{"compound": "Ga2SeS", "space_group": "R3m", "system": "sheet, 3 layers", "method": "HSE06@PBE", "calculated min. direct gap [eV]": 2.008}
{"compound": "B1 AlN", "system": "(1 1 0) face, d_slab = 8.6 Å", "method": "HSE06", "calculated min. direct gap [eV]": 2.200, "measured": "AlN (F-43m): smallest direct gap = 5.93 eV (film, spectroscopic ellipsometry)"}